Within vdW-DF-cx, hexagonal MnCoGe (space group P63/mmc) is found to have an electronic density of states near the Fermi level (within about 0.2 eV) of 0.768 states/eV per atom, a spin polarisation in the vicinity of the Fermi level of -7.45 % and a maximum site-projected spin moment of 2.441 μ_B. Experimentally, MnCoGe (P63/mmc) has an ordered moment of 2.4 μB (hexagonal Ni2In-type, for Mn, NMR). Within DSH+SOC, YInO3 (yttrium indium oxide) (space group #62) (+3% (001) biaxial strain, out-of-plane dimension fixed) is found to have a calculated bandgap energy of 4.91 eV. Experiment gives unstrained YInO3 (P63cm) a band gap of 3.8 eV (powder, diffuse reflectance edge). Ru2AgNi (space group P4mm) was studied in SCAN, where its electronic density of states near the Fermi level (within about 0.2 eV) equals 0.995 states/eV per atom and its avg. Fermi velocity vF equals 3.685 10⁵ m/s. Within PET-OMat-S (machine-learned potential), AgSiAs (space group R3m) is found to have a softest optical mode frequency at q = 0 (negative if unstable) of 88.25 1/cm. Within AFQMC, CaF2 (calcium fluoride) (space group #225) is found to have a cohesive energy per atom of 5.449 eV/atom. Experiment gives it a cohesive energy of 1548 kJ/mol. Within PET-OMat-S (machine-learned potential), AgCuZnSiTeSe3 (space group P1) is found to have a shear sound speed (polycrystalline) of 1.972 km/s and a Debye temperature (elastic) of 225.9 K. FeSi (iron monosilicide) (space group #221) (under biaxial strain of -2% in the (111) plane) was studied in HSE (remark: without LO-TO splitting), where its highest Γ-point phonon frequency equals 377 1/cm. Measurements on unstrained FeSi (cubic B20, P213) find a highest zone-centre phonon of 436 cm⁻¹ (Raman scattering). BaSbH (space group #160) was studied in GLLB-SC, where its effective mass of electrons equals 0.41 mₑ.